Calculated properties

ScAl₆BP₈ in P3m1, No. 156; DFT (PBEsol); E_form: -0.5 eV atom⁻¹
Pd₃Au₃In₂ in Pmmm, No. 47, uniaxial strain ∥ [001]: -0.5%; r2SCAN meta-GGA; R at 589 nm: 60.24 %; optical constant n at 589 nm: 2.409; extinction coefficient k at 589 nm: 3.551; optical constant n at 193 nm: 1.450; extinction coefficient k at 193 nm: 1.754
MoCu3S4 in P-43m; LAK; electronic density of states near the Fermi level (within about 0.2 eV): 0.516 states/eV per atom; spin polarization near E_F: 99.98 %; largest atomic spin magnetic moment: 0.765 μB
Ni₂PtCu₄Al₃ in P3m1, No. 156, under 4 GPa; SG4; electronic density of states near the Fermi level (within about 0.2 eV): 0.399 states/eV per atom
BaMgSeSO₈ in R3, No. 146, under 2.5 GPa; DFT (PBEsol); V/N: 13 Å^3/atom
Ru3CoPtNi in P4mm, on the lattice of Fe3CoPtNi; WC; magnetic moment per atom: 0.2 μB/atom
Na₄Au₂I₅Cl in C2/m, No. 12; DFT (PBEsol); harmonic average of the effective mass of holes over crystal directions: 0.604 m_0
FeZn₆ in Fm3̄m, No. 225, FM spin arrangement; MS2; magnetic moment per atom: 0.2 μB/atom
K₂HgSiTe₄ in P4/nbm, No. 125, P4̄2m configuration, 100% heteroatomic pairs; HSE12 (remark: doubtful: it includes the strain energy of another functional's geometry); configurational energy (I4̄2m ordering taken as zero): 19.84 meV/atom
Ru₄RhNi in P3m1, No. 156, under 7.5 GPa; r2SCAN+rVV10; calculated E_g: 0.0 eV
Na₂LiCu₃C₆ in R32, No. 155; HSE06 hybrid DFT; calculated direct gap E_g,dir: 2.887 eV
RuCo₄NiIn₂ in R3̄m, No. 166; DFT (PBEsol); electronic density of states near the Fermi level (within about 0.2 eV): 0.858 states/eV per atom; spin polarization near E_F: -46.04 %; largest atomic spin magnetic moment: 1.390 μB
Cu3NbO4 in I-42m; MACE-MPA-0+D3(BJ) (machine-learned potential); minimum optical phonon frequency ω_min at the Γ point (imaginary modes negative): -53.05 cm-1
YHfPt₆ in Amm2, No. 38; BEEF-vdW; calculated E_g: 0.0 eV
Mg₃Sn₄GeO₈ in Pm, No. 6; HSE06 hybrid DFT; calculated direct gap E_g,dir: 1.489 eV
InGa₃Al₃P₇ in R3m, No. 160; DFT-LDA; harmonic average of the effective mass of holes over crystal directions: 0.338 m_0
BiO₂ in I4₁/amd, No. 141; LAK (remark: doubtful: it includes the strain energy of another functional's geometry); total energy with respect to the C2/c structure: 127.3 meV/atom
HfPd₉Ga₂ in P4/mmm, No. 123; BEEF-vdW; calculated E_g: 0.0 eV
FeSi₂ in Cmce, No. 64; DFT (PBEsol) (remark: doubtful); harmonic average of the effective mass of holes over crystal directions: 0.250 m_0 [observed: hole mass 0.9 m_e (multi-band fit to Udono's measured conductivity)]
stannite-type Cu₂ZnSnSe₄; B3PW91; calculated direct gap E_g,dir: 0.881 eV [observed: Cu2ZnSnSe4 (kesterite, I-4): band gap 1.0 eV (approximate value)]
FeSeO₄ in Cmcm, No. 63; r2SCAN meta-GGA (remark: not the ground state); calculated density: 4.753 g/cc; average nearest-neighbour interatomic distance: 1.801 Å; lattice parameter a: 6.391 Å; lattice parameter b: 7.249 Å; c: 5.996 Å; mean bond length between the Fe site and its 6 nearest neighbours: 1.969 Å
SiBi₄Te₇ in P3̄m1, No. 164; r2SCAN+rVV10; lattice parameter a: 4.340 Å; c: 24.45 Å; calculated density: 7.315 g/cc; average nearest-neighbour interatomic distance: 3.047 Å; shortest center-to-vertex distance in the Si coordination polyhedron: 2.955 Å; maximum first-shell Si–neighbour separation r_max: 2.955 Å
Fe6RuGe in P4/mmm; PET-OMat-S (machine-learned potential); bulk elastic modulus: 127 GPa
Cd₃Mg₅Se₄Te₄ in R3m, No. 160; r2SCAN meta-GGA; E_form: -1.0 eV atom⁻¹
Ir2Te in P63/mmc; DFT (PBEsol) (remark: without LO-TO splitting); highest Γ-point phonon frequency: 159 cm-1
MoPd₂Cu in I4/mmm, No. 139; vdW-DF-C09; electronic density of states near the Fermi level (within about 0.2 eV): 0.819 states/eV per atom; average Fermi velocity: 2.926 10⁵ m/s
Sr₃NiAs₂O₉ in P3̄m1, No. 164; MACE-MPA-0 (machine-learned potential); VRH shear modulus G: 86.66 GPa; Young's modulus (Voigt–Reuss–Hill average): 214.3 GPa; C11: 258.6 GPa; C12: 74.53 GPa; C13: 66.80 GPa; C33: 286.8 GPa
Pt₄Ag₂InGa in P4/mmm, No. 123, +2% (001) biaxial strain; PET-MAD-S 1.6 (machine-learned potential); energy relative to the unstrained structure: 5.984 meV/atom; mean in-plane normal stress in the tension-positive convention: 2.780 GPa
TiPd2O6 in P-31m; DFT (PBEsol) (remark: without LO-TO splitting); highest Γ-point phonon frequency: 703 cm-1
α′-Ag₃In, uniaxial strain ∥ [110]: +1.2%; LDA (VWN); electronic density of states near the Fermi level (within about 0.2 eV): 0.298 states/eV per atom; average Fermi velocity: 12.19 10⁵ m/s
SnLaCuAsP in Cm, No. 8; rev-vdW-DF2; calculated E_g: 0.0 eV
Hf2NbC2N in Imm2; HSE06 hybrid DFT; calculated E_g: 0.0 eV